According to GGA-PBE, CeIr2B [P6222] has a ΔHf of -0.7 eV/atom.
At the r²SCAN level, orthorhombic Tl4Cu3F12 [Immm, no. 71] shows a ΔHf of -1.8 eV/atom.
According to r²SCAN, orthorhombic Ca2Rh6B3 [Pmm2, no. 25] has a ΔHf of -0.6 eV/atom.
According to r2SCAN+U, trigonal Ni19O20 [P-3m1, no. 164] has a ΔHf of -1.1 eV/atom.
At the r2SCAN+U level, trigonal MnMo2O7 [P312, no. 149] shows a ΔHf of -1.9 eV/atom.
At the HSE level, monoclinic Ba2FeO3 [P21/c, no. 14] shows a ΔHf of -2.3 eV/atom.
At the r²SCAN level, rhombohedral Nb5Al4C8 [R-3m, no. 166] shows a ΔHf of -0.4 eV/atom.
At the r²SCAN level, monoclinic ScTaO4 [P21, no. 4] shows a ΔHf of -3.5 eV/atom.
At the r²SCAN level, ScHfAl4 [F-43m] shows a ΔHf of -0.5 eV/atom.
According to r2SCAN+D4, triclinic GaGeI5 [P-1, no. 2] has a ΔHf of -0.4 eV/atom.
According to GGA-PBE, rhombohedral Li2AlCrS4 [R-3m, no. 166] has a ΔHf of -1.1 eV/atom.
According to r²SCAN, trigonal K2PdF6 [P-3m1, no. 164] has a ΔHf of -2.3 eV/atom. In experiments on it, the formation enthalpy is -2040 kJ/mol (at 298 K, by solution calorimetry).
At the r2SCAN+rVV10 level, hexagonal NaPt3Pb2 [P63/mmc, no. 194] shows a ΔHf of -0.2 eV/atom.
At the r2SCAN+U+rVV10 level, triclinic FeGaCl3 [P-1, no. 2] shows a ΔHf of -1.0 eV/atom.
At the r²SCAN level, GdLuPd2 [Fm-3m] shows a ΔHf of -0.9 eV/atom.
According to r2SCAN+U, monoclinic Fe4Cr2O9 [Cm, no. 8] has a ΔHf of -1.9 eV/atom.
At the r²SCAN level, tetragonal YCr4Al8 [I4/mmm, no. 139] shows a ΔHf of -0.3 eV/atom.
At the r2SCAN+rVV10 level, trigonal Bi2GaTe3Cl3 [P31m, no. 157] shows a ΔHf of -0.7 eV/atom.
According to r2SCAN+D4, orthorhombic Zr(OH)4 [Cmmm, no. 65] has a ΔHf of -1.8 eV/atom. Experiment gives Zr(OH)4 (phase not stated) a formation enthalpy of -411.2 kcal/mol, or -1.981 eV/atom (298 K).
At the r²SCAN level, thoreaulite (SnTa2O6) shows a ΔHf of -2.7 eV/atom.
At the r2SCAN0 level, trigonal MgSiF6 [P312, no. 149] shows a ΔHf of -3.7 eV/atom.
At the r2SCAN+rVV10 level, trigonal Sc2Sb3Te3I9 [P31m, no. 157] shows a ΔHf of -0.8 eV/atom.
At the GGA-PBE level, orthorhombic Mg2Hg [Pnma, no. 62] shows a ΔHf of -0.2 eV/atom. As measured, Mg2Hg (phase not stated) has a formation enthalpy of -79.9 kJ/mol (298 K, Knudsen effusion mass spectrometry).
At the r²SCAN level, orthorhombic CoMnO4H [P21212, no. 18] shows a ΔHf of -1.5 eV/atom.